Task: estimate the PET-OMAD-S (machine-learned potential) result for CuIr [Pm-3m].
Answer: volume per atom 12.7 Å^3/atom

Task: estimate the CHGNet 0.3.0 (machine-learned potential) result for delafossite GaCuO<sub>2</sub> [R-3m].
Answer: volume per atom 11.4 Å^3/atom
In the lab, it shows a volume of 11.32 Å³/atom (diffraction).